Computed values

With HSE06, we obtain for ScB4As5 (I-4) a formation energy from the elements of -0.03 eV/atom.
With r2SCAN, we obtain for tetragonal Sc5Pt4Li (P4/mmm, No. 123) a formation energy from the elements of -1.05 eV/atom.
Calculations on monoclinic ordered Hg0.5Zn0.5S0.5Se0.5 (P2/m, No. 10) with r2SCAN yield a formation energy from the elements of -0.28 eV/atom.
Calculations on hexagonal WTa2Se6 (P-6m2, No. 187) with RPA@r²SCAN yield a formation energy from the elements of -0.79 eV/atom.
Calculations on cubic Sc6Al2O (Fm-3m, No. 225) with HSE06 (remark: doubtful: it includes the strain energy of another functional's geometry) yield a formation energy from the elements of -0.93 eV/atom.
With r2SCAN, we obtain for TiPd2O6 (P-31m) a formation energy from the elements of -1.38 eV/atom.
With rMS-RPBEl, we obtain for tetragonal AgSO4 (silver(II) sulfate) (I-4, No. 82) (remark: doubtful: it relaxed to a cell whose proportions differ from the given one's by over 8%) a formation energy from the elements of -0.76 eV/atom.
Calculations on tetragonal Rh8Ge (I4/mmm, No. 139) with r2SCAN yield a formation energy from the elements of -0.06 eV/atom.
With HSE06, we obtain for Al3SiCP2N (Cm) a formation energy from the elements of -0.42 eV/atom.
Calculations on C32H34N2O2Te2 (P-1) with rVV10 yield a formation energy from the elements of -0.14 eV/atom.
Calculations on monoclinic PbGeBr4 (P2/m, No. 10) with r²SCAN+rVV10 yield a formation energy from the elements of -0.98 eV/atom.
Calculations on orthorhombic FePt3 (Cmcm, No. 63) with PET-OMat-S (machine-learned potential) (remark: not the ground state) yield a formation energy from the elements of -0.18 eV/atom. As measured, FePt3 (Pm-3m) has a formation enthalpy of -82.6 kJ/mol (give or take 0.024).
Calculations on triclinic C7H6N4O (P-1, No. 2) with r²SCAN+D3(BJ) yield a formation energy from the elements of 0.07 eV/atom.
Calculations on tetragonal Ru8Ni (I4/mmm, No. 139) with PBEsol yield a formation energy from the elements of 0.11 eV/atom.
Calculations on tetragonal KCuPS4 (I-4, No. 82) with PET-OMat-S (machine-learned potential) yield a formation energy from the elements of -0.46 eV/atom.
Calculations on orthorhombic La2NiAs (Pnma, No. 62) with HSE06 yield a formation energy from the elements of -1.02 eV/atom.
With PET-OMat-S (machine-learned potential), we obtain for monoclinic Cu3AsS4 (Pc, No. 7) a formation energy from the elements of -0.17 eV/atom. When Cu3AsS4 (enargite, Pmn21) is measured, the formation enthalpy is -179 kJ/mol, or -0.2319 eV/atom (298.15 K).
Calculations on triclinic C14H14N4S6 (P-1, No. 2) with r²SCAN+D3(BJ)-ATM yield a formation energy from the elements of -0.04 eV/atom.
With LDA, we obtain for Mn5Pt4Au (P4/mmm) (spins ferromagnetic) (remark: doubtful: it includes the strain energy of another functional's geometry) a formation energy from the elements of 0.01 eV/atom.
Calculations on Cd3MgS2Se2 (Cmmm) with SOGGA11 yield a formation energy from the elements of -0.73 eV/atom.
With PBEsol, we obtain for tetragonal VCr7 (I4/mmm, No. 139) a formation energy from the elements of -0.04 eV/atom.
With PBEsol, we obtain for monoclinic Ba5N2SeS (Cm, No. 8) (remark: doubtful: two programs disagree under PBEsol) a formation energy from the elements of -1.18 eV/atom.
With PBEsol, we obtain for monoclinic Mn5Ge2 (C2/c, No. 15) (remark: doubtful) a formation energy from the elements of -0.05 eV/atom.
With r2SCAN, we obtain for GaAlBi2 (Ama2) (remark: doubtful: it includes the strain energy of another functional's geometry) a formation energy from the elements of -0.01 eV/atom.